Calculated properties

Calculations on L12 PdAu3 (space group Pm-3m) with HSE06, corrected for spin-orbit coupling yield a formation energy per atom of -0.10 eV/atom. When PdAu3 (alloy, Fm-3m) is measured, the formation enthalpy is -32 kJ/mol (298 K, direct reaction calorimetry).